Computed values

VAgF₆ (C2/m), [010] axis strained uniaxially by -1%
functional: PBEsol
remark: doubtful
mean electronic relative permittivity: 4.520
long-wavelength refractive index (mean over directions): 2.126

Mg₄Rb₂KCsP₄ (I4mm), -1% (100) biaxial strain
functional: LDA
volume: 25.2 Å³/atom

CoGe₂ (Cmce), [001], [100] shear strain component = +1.8%
functional: r²SCAN+rVV10
calculated band gap: 0.00 eV
experiment: unstrained CoGe2 (phase not stated): band gap = 0 eV (metallic, no gap)

LiK₄I₅ (R-3m)
functional: r2SCAN
remark: without LO-TO splitting
highest zone-center phonon: 217 cm-1

SnSrSeO₆ (P312), fixed SrSnTeO₆ cell
functional: HSE06
lowest optical phonon at the zone centre (negative if imaginary): 105.2 cm⁻¹

MnP-type SnPd
functional: PBEsol
lowest optical phonon at the zone centre (negative if imaginary): 67.08 cm⁻¹

HgTe (F-43m), +2.4% biaxial strain in the (001) plane
functional: CAM-B3LYP
remark: doubtful: the run may have ended in a false, metastable or unconverged electronic or spin state
volume: 36.0 Å³/atom
experiment: unstrained HgTe (F-43m): volume = 33.85 Å³/atom (diffraction)

Ir₂SrO₆ (P-31m)
functional: r2SCAN
density of states within about 0.2 eV of the Fermi level: 0.534 states/eV per atom
spin polarisation near the Fermi level: 46.67 %
largest spin moment on one atom: 0.596 μB

Cu₃K₂CsAs₂ (R-3m), pressurized to 8 GPa
functional: LDA (VWN)
calculated band gap: 0.54 eV

NbLuO₄ (F-43m)
functional: r²SCAN+D3(BJ)
formation energy: -3.08 eV/atom

Pb5SnSe6 (P-3m1)
functional: PBEsol
volume: 28.0 Å³/atom

Mn₂PrSiGe (Cmcm)
functional: PBEsol
remark: doubtful
magnetic moment: 1.04 μB/atom

GaAuSr₄ (P4/mmm)
functional: r2SCAN
formation energy: -0.42 eV/atom

TiHfTaSe6 (P3m1)
functional: rVV10
formation energy: -1.01 eV/atom

GaAlP2 (R3m), +1.5% biaxial strain in the (0001) plane
functional: PET-OMAD-S (machine-learned potential)
remark: without LO-TO splitting
highest zone-center phonon: 418 cm-1

BiGaO3 (Cm)
functional: r²SCAN+D3(BJ)-ATM
hole mass (harmonic mean over directions): 0.921 m_e